DFT results

At the DFT-PBEsol level, a substitutional Ge impurity at the Ga site (Ge<sub>Ga</sub>) in AgGaNBr (space group R3m) (on 1 of 7 sublattice sites) shows an a of 3.327 Å, a unit-cell parameter c of 21.39 Å, a ⟨d⟩ from the doped site to its 3 NNs of 1.915 Å and a volume change per atom of 0.965 %. According to DFT-PBE, a substitutional Ga impurity at the Ge site (Ga<sub>Ge</sub>) (site 1 of 2) in HfZrGe<sub>2</sub>O<sub>8</sub> (space group I-4) (on 1 of 4 sublattice sites) has an a of 4.927 Å, a unit-cell parameter c of 10.62 Å, a ⟨d⟩ from the doped site to its 4 NNs of 1.881 Å and a volume change per atom of 0.924 %. According to DFT-r2SCAN, a substitutional S impurity at the P site (S<sub>P</sub>) (site 2 of 2) in ordered GaP<sub>0.5</sub>As<sub>0.5</sub> (space group Cm) (S doping level: 25%) has an a of 13.08 Å, a unit-cell parameter b of 3.978 Å, a unit-cell parameter c of 6.811 Å, a ⟨d⟩ from the doped site to its 4 NNs of 2.455 Å and a volume change per atom of 1.542 %. In the lab, V2O5 (Pmmn) shows a = 11.493, b = 3.562, c = 4.369 Å (powder X-ray diffraction, on the paper's own axes) and a density of 3.4 g/cm³ (given as relative density). According to DFT (LDA), vanadium pentoxide (space group Pmmn) has an a of 3.521 Å, a unit-cell parameter b of 11.62 Å, a unit-cell parameter c of 3.945 Å, a crystallographic density D<sub>x</sub> of 3.744 g/cm^3, an average nearest-neighbor distance of 1.685 Å and a shortest nearest-neighbor distance of 1.587 Å. At the DFT-PBE level, a substitutional Sb dopant (Sb<sub>Si</sub>) (site 2 of 2) in R8 silicon (space group R-3) (on 1 of 32 sublattice sites) shows an a of 9.544 Å, a unit-cell parameter c of 5.687 Å, a ⟨d⟩ from the doped site to its 4 NNs of 2.637 Å and a volume change per atom of 2.149 %. In experiments on Se (P3121), a = 4.36 Å (hexagonal, 298 K). According to PBE+D3(BJ), selenium (space group P3<sub>1</sub>21) has an a of 4.063 Å and a unit-cell parameter c of 5.129 Å. According to DFT-PBE, ordered AlP<sub>0.5</sub>As<sub>0.5</sub> (space group R3m) has an a of 3.975 Å, a unit-cell parameter c of 19.48 Å, a crystallographic density D<sub>x</sub> of 2.987 g/cm^3, an average nearest-neighbor distance of 2.412 Å and a mean P–neighbor distance (4 nearest neighbors) of 2.410 Å. At the DFT-r2SCAN level, Cd5ZnS2Se4 (space group P3m1) shows an a of 4.219 Å and a unit-cell parameter c of 20.78 Å. At the DFT-PBEsol level, ordered Ta<sub>0.4</sub>Nb<sub>0.6</sub>P (space group P-6m2) shows an a of 3.290 Å and a unit-cell parameter c of 16.58 Å. According to DFT-PBEsol, a substitutional Al impurity at the Hg site (Al<sub>Hg</sub>) in tiemannite (mercury selenide) (Al doping level: 12.5%) has an a of 6.110 Å, a ⟨d⟩ from the doped site to its 4 NNs of 2.471 Å and a volume change per atom of -1.117 %. At the PBE+D3(BJ) level, BiSbS<sub>3</sub> (space group Cm) shows an a of 6.835 Å, a unit-cell parameter b of 3.945 Å, a unit-cell parameter c of 9.381 Å, a crystallographic density D<sub>x</sub> of 5.778 g/cm^3, an average nearest-neighbor distance of 2.734 Å and a mean S–neighbor distance (3 nearest neighbors) of 2.760 Å. According to DFT-PBEsol, a substitutional Ti impurity at the Ge site (Ti<sub>Ge</sub>) in ordered Si<sub>0.5</sub>Ge<sub>0.5</sub>O<sub>2</sub> (space group Cmmm) (in-plane biaxial strain of -2.25%, (001)-oriented ({001} in the tetragonal setting), 1 of 4 sites doped) has an a of 5.926 Å, a unit-cell parameter b of 5.991 Å, a unit-cell parameter c of 2.846 Å, a ⟨d⟩ from the doped site to its 6 NNs of 1.904 Å and a volume change per atom of 0.781 %. According to DFT-PBEsol, AlBP<sub>2</sub> (space group R3m) has an a of 3.507 Å and a unit-cell parameter c of 17.88 Å. According to DFT-PBE, P substituting for O in BaTi2As2O (space group P4/mmm) (1 in 4) has an a of 4.211 Å, a unit-cell parameter c of 7.148 Å, a ⟨d⟩ from the doped site to its 4 NNs of 2.288 Å and a volume change per atom of 3.976 %. At the DFT-PBE level, a (11-20) thin film of bismuth antimonide (with a thickness of about 9 Å) shows an a of 4.720 Å, a unit-cell parameter b of 7.775 Å, an average nearest-neighbor distance of 3.003 Å and a vertical height h between the lowest and highest atoms of 7.103 Å. At the DFT-r2SCAN level, a substitutional Te impurity at the As site (Te<sub>As</sub>) in chalcopyrite magnesium silicon arsenide (on 1 of 16 sublattice sites) shows an a of 5.920 Å, a unit-cell parameter c of 10.87 Å, a ⟨d⟩ from the doped site to its 4 NNs of 2.732 Å and a volume change per atom of 1.880 %. According to DFT-PBE, a substitutional As impurity at the Te site (As<sub>Te</sub>) (next to 3 Bi) in a sheet of GeBi<sub>2</sub>Te<sub>4</sub> (on 1 of 16 sublattice sites) has an a of 4.304 Å, a vertical height h between the lowest and highest atoms of 11.40 Å, a ⟨d⟩ from the doped site to its 3 NNs of 2.829 Å and a per-atom area change ΔA/A<sub>0</sub> of -1.465 %. According to DFT-PBEsol, a substitutional Cd impurity at the Ag site (Cd<sub>Ag</sub>) (site 2 of 4) in silver aluminum telluride (space group Pm) (on 1 of 8 sublattice sites) has an a of 7.455 Å, a unit-cell parameter b of 7.793 Å, a unit-cell parameter c of 7.493 Å, a ⟨d⟩ from the doped site to its 5 NNs of 2.910 Å and a volume change per atom of 0.817 %. At the DFT-PBEsol level, a substitutional Ga impurity at the Sn site (Ga<sub>Sn</sub>) in Sn<sub>2</sub>SiGeC<sub>4</sub> (space group P-4m2) (on 1 of 8 sublattice sites) shows an a of 3.321 Å, a unit-cell parameter c of 9.561 Å, a ⟨d⟩ from the doped site to its 4 NNs of 2.068 Å and a volume change per atom of -1.313 %. According to DFT-PBEsol, a (010) film of PtGe (about 7 Å thick) has an a of 5.740 Å, a unit-cell parameter b of 6.091 Å, an average nearest-neighbor distance of 2.460 Å and a vertical height h between the lowest and highest atoms of 5.729 Å. According to DFT-PBEsol, Ge<sub>2</sub>Si<sub>5</sub> (space group R3m) has an a of 3.893 Å and a unit-cell parameter c of 66.74 Å. According to DFT-PBEsol, tetratantalum hafnium pentacarbide (space group R-3m) has an a of 3.162 Å and a unit-cell parameter c of 38.70 Å. Experiment gives ZrTe5 (Cmcm) a = 3.98, b = 14.5, c = 13.72 Å (orthorhombic Cmcm, earlier experimental structure determination, on the paper's own axes) and a density of 6.102 g/cm³ (X-ray lattice constants). According to PBE+D3(BJ), zirconium pentatelluride (space group Cmcm) has an a of 3.976 Å, a unit-cell parameter b of 14.32 Å, a unit-cell parameter c of 13.53 Å, a crystallographic density D<sub>x</sub> of 6.288 g/cm^3, an average nearest-neighbor distance of 2.899 Å and an average interlayer distance d of 7.159 Å. At the DFT-r2SCAN level, MgHgSeTe (space group R3m) shows an a of 4.448 Å and a unit-cell parameter c of 21.67 Å.